Calculations on SiTi (Fm-3m) (-1.5% biaxial strain in the (001) plane) with DFT-r2SCAN (remark: without LO-TO splitting) yield a highest optical phonon frequency at Γ of 426 cm^-1.
Calculations on LuO3Sc (P3m1, No. 156) with DFT-PBE yield a frequency of the lowest Γ-point optical mode (negative values denote imaginary frequencies) of 141.5 cm^-1 and an average electronic part of the relative permittivity of 4.697.
With DFT (LDA), we obtain for ordered In0.5Ga0.5Sb (Cm, No. 8) an energy difference ΔE with respect to the Cm arrangement having 58% dissimilar-atom pairs of 10.59 meV/atom.
With DFT-PBEsol, we obtain for C15 Ir2Y (-0.5% biaxial strain in the (001) plane) (remark: without LO-TO splitting) a highest optical phonon frequency at Γ of 228 cm^-1.
With DFT-r2SCAN, we obtain for AlGa3In2P6 (P3m1, No. 156) a CBM effective mass of 0.13 m_0.
In experiments on unstrained Li7Pb2 (P-3m1), the volume is 18.66 Å³/atom (diffraction). Calculations on Li7Pb2 (Cmmm) (+1.5% uniaxial strain along [100]) with DFT-r2SCAN yield a volume of 18.6 Å^3/atom.
In the lab, unstrained LiTaO3 (R3c) shows a smallest direct gap of 4.9 eV (298 K). Calculations on LiNbO3-type lithium tantalate (+1.6% uniaxial strain along [0001]) with HSE06@PBE yield a calculated lowest direct band-gap energy E_dir of 5.679 eV.
Calculations on BCuGaSe4 (I-4, No. 82) with MACE-MPA-0 (machine-learned potential) yield a second-order elastic constant C44 of 26.35 GPa.
Calculations on AsBiNa6 (P-6m2, No. 187) with PBE+D3(BJ) yield a formation energy from the elements of -0.43 eV/atom.
Calculations on calcite-type indium orthoborate (-1.5% biaxial strain in the (10-10) plane) with HSE06@PBE yield a calculated lowest direct band-gap energy E_dir of 5.258 eV.
Calculations on ordered Mo0.75W0.25Se2 (Pmm2, No. 25) (-0.75% biaxial strain in the (010) plane) with PBE0 yield a calculated lowest direct band-gap energy E_dir of 2.263 eV.
With DFT-PBEsol, we obtain for niobium phosphide (I41md, No. 109) (at 6 GPa) a volume of 15.1 Å^3/atom.
Calculations on kesterite-type CNTSe (+1.5% biaxial strain in the (110) plane, other dimensions held) with DFT-PBEsol yield a density of states N(E) averaged over approximately EF ± 0.2 eV of 0.733 states/eV per atom, an E_strained − E_unstrained of 4.713 meV/atom and an average in-plane stress (σxx + σyy)/2 (tensile > 0) of 2.235 GPa.
Calculations on 1T-HfTe2 (P-3m1) with DFT (LDA) yield a volume of 27.7 Å^3/atom.
In experiments on BP (F-43m), the volume is 11.68 Å³/atom (diffraction). With rev-vdW-DF2, we obtain for boron phosphide (Fmm2, No. 42) a volume of 16.4 Å^3/atom.
With DFT-PBEsol, we obtain for As2OSr4 (I4/mmm, No. 139) a calculated band gap Eg of 1.16 eV.
With PET-OMat-S (machine-learned potential), we obtain for Fe2CoNi (I-4m2) (+2.4% uniaxial strain along [110]) an E_strained − E_unstrained of 3.670 meV/atom and an axial stress under uniaxial loading (tensile positive) of 4.158 GPa.
With HSE06@PBE, we obtain for Mg4CBr4 (I4/mmm) (at 6 GPa) a calculated band gap Eg of 2.14 eV.
With PET-OMat-S+D3(BJ) (machine-learned potential), we obtain for Si3GeO8 (C2) (+1.12% shear strain between [010] and [001]) an E_strained − E_unstrained of 0.339 meV/atom and a shear stress τ of 0.675 GPa.
Calculations on La3Sn (Pm-3m, No. 221) with r2SCAN+D3(BJ) yield a formation energy from the elements of -0.58 eV/atom.
As measured, ZnS (F-43m) has a volume of 19.09 Å³/atom (diffraction). Calculations on zinc-blende ZnS (F-43m, No. 216) with LAK yield a volume of 20.4 Å^3/atom.
With LAK, we obtain for GaPb3 (Fm-3m, No. 225) (remark: doubtful) an average Fermi velocity of 9.806 10⁵ m/s.
When unstrained Ga2Y (P6/mmm) is measured, the volume is 21.05 Å³/atom (diffraction). Calculations on Ga2Y (P6/mmm, No. 191) (-1.5% uniaxial strain along [0001]) with LAK yield a volume of 21.3 Å^3/atom.
With DFT-r2SCAN, we obtain for BLuRh3 (Pm-3m, No. 221) a density of states N(E) averaged over approximately EF ± 0.2 eV of 0.651 states/eV per atom.
Calculations on LaSe3Y (P3m1, No. 156) with MACE-MPA-0 (machine-learned potential) (remark: without LO-TO splitting) yield a highest optical phonon frequency at Γ of 186 cm^-1.
With DFT-HSE06, we obtain for La4NiO8Pd (C2/m, No. 12) (at 3 GPa) (remark: not the ground state) a largest local magnetic moment (spin contribution) of 1.654 μB.
Calculations on Fe4LaP12 (Im-3, No. 204) (+1% biaxial strain in the (001) plane, other dimensions held) with DFT-PBEsol (remark: doubtful) yield a density of states N(E) averaged over approximately EF ± 0.4 eV of 0.297 states/eV per atom.
Calculations on ScPb2SbO6 (I4/mmm) with SevenNet-l3i5 (machine-learned potential) yield a volume of 13.7 Å^3/atom.
Calculations on ordered MnSe0.5Te0.5 (P-6m2, No. 187) (+0.5% biaxial strain in the (11-20) plane) with DFT-PBE yield a largest local magnetic moment (spin contribution) of 3.897 μB, an E_strained − E_unstrained of 0.122 meV/atom and an average in-plane stress (σxx + σyy)/2 (tensile > 0) of 0.476 GPa.
In experiments on unstrained BN (F-43m), the volume is 5.91 Å³/atom (diffraction). With rev-vdW-DF2, we obtain for boron nitride (P-6m2, No. 187) (-0.8% biaxial strain in the (0001) plane) a volume of 8.7 Å^3/atom.
Experimentally, CaBr2 (Pnnm) has a = 6.584, b = 6.871, c = 4.342 Å (diffraction, on the paper's own axes). Experimentally, unstrained CaBr2 (orthorhombic, Pnnm) has a density of 3.353 g/cm³ (298 K). Calculations on CaCl2-type calcium bromide (+1.2% biaxial strain in the (100) plane) with DFT-PBEsol yield a unit-cell parameter a of 6.414 angstrom, a lattice constant b of 6.933 angstrom, a c of 4.356 angstrom, a mass density of 3.427 g/cm3, an average nearest-neighbor distance of 2.881 angstrom and a shortest Ca–X distance (X in the first shell) of 2.881 angstrom.
With PBEsol+U, we obtain for spinel CdCr2O4 (Fd-3m) (spins alternating (001) planes) a total magnetic moment per atom of 0.00 Bohr magnetons per atom.